First-principles data

With DFT (PBEsol), we obtain for Mn2PAs (Pmc21) a calculated band gap Eg of 0.00 eV. With DFT (PBEsol), we obtain for a (100)-oriented slab of NaAlSi (≈8 Å thick, Al → Tl substitution at the outermost Al sites) a calculated band gap Eg of 0.00 eV. Calculations on a two-dimensional crystal of 3R-tantalum(IV) sulfide (2 ML) with WC yield a calculated band gap Eg of 0.00 eV. With DFT (PBE), we obtain for the AgNiAl(110) surface (I4mm) (8.5-Å-thick slab) a calculated band gap Eg of 0.00 eV. Calculations on VSnSe4 (P2/m) with r2SCAN+D3(BJ) yield a calculated band gap Eg of 0.00 eV. With PBE0@PBE, we obtain for a two-dimensional crystal of In3Al3Se4Te2 a calculated band gap Eg of 3.00 eV. Calculations on the Ru2Rh(001) surface (C2/c) (8.5-Å-thick slab) with r2SCAN meta-GGA yield a calculated band gap Eg of 0.00 eV. Calculations on the In6P5As(010) surface (Cm) (6.3-Å-thick slab) with DFT (PBEsol) yield a calculated band gap Eg of 0.42 eV. Calculations on the In2Bi(11-20) surface (P6_3/mmc) (10.8-Å-thick slab) with DFT (PBE) yield a calculated band gap Eg of 0.00 eV. Calculations on the B1 magnesium sulphide(001) surface (15.5-Å-thick slab) with PW91 yield a calculated band gap Eg of 2.85 eV. With DFT (PBEsol), we obtain for NaI (Fm-3m) a calculated band gap Eg of 3.58 eV. As measured, it has a band gap of 5.9 eV (300 K, Tl-activated scintillator). Calculations on Y2PN (P4/mmm) with DFT-LDA yield a calculated band gap Eg of 0.00 eV. Calculations on Li3TlTe2Se (P4/mmm) with revPBE yield a calculated band gap Eg of 0.00 eV. Calculations on Bi4Se4IBr3 (Pm) with rev-vdW-DF2 yield a calculated band gap Eg of 1.23 eV. Calculations on the (100) surface of CrTaO4 (Pmn21) (4.5 Å film) with WC (remark: doubtful: the gap is so narrow that the bands may be crossed or inverted) yield a calculated band gap Eg of 0.14 eV. In experiments on bulk CrTaO4 (alloy, P42/mnm), the band gap is 2.82 eV (UV-vis diffuse reflectance). With HSE06@PBE, we obtain for the cubic aluminum arsenide(110) surface (18.1-Å-thick slab) a calculated band gap Eg of 1.56 eV. In the lab, bulk AlAs (F-43m) shows a band gap of 2.16 eV (approximate). Calculations on Au2MgZnPt8 (Cm) with DFT (PBE) yield a calculated band gap Eg of 0.00 eV. Calculations on BaGaSn4 (P3m1) with WC yield a calculated band gap Eg of 0.00 eV. Calculations on alpha-GeTe (R3m) with HSE06@PBE yield a calculated band gap Eg of 0.61 eV. In experiments on it, the band gap is 0.6 eV (distorted rock salt). Calculations on the Ag2CuIn(11-20) surface (P3m1) (7.4-Å-thick slab) with DFT (PBE) yield a calculated band gap Eg of 0.00 eV. Calculations on the InAlN2(11-20) surface (P3m1) (6.6-Å-thick slab) with DFT-LDA yield a calculated band gap Eg of 1.17 eV. In experiments on Al0.5In0.5N (alloy, wurtzite, P63mc), the optical gap is 2.56 eV (film, sputtered on sapphire, degenerate n-type 10^20-10^21 cm-3, Burstein-Moss shifted). Calculations on Al2SeS (P6_3mc) with r2SCAN+rVV10 yield a calculated band gap Eg of 1.49 eV. Calculations on GeWO5 (Pmma) with r2SCAN meta-GGA yield a calculated band gap Eg of 0.64 eV. Calculations on Ga2AlInO6 (R3) with r2SCAN meta-GGA yield a calculated band gap Eg of 3.12 eV.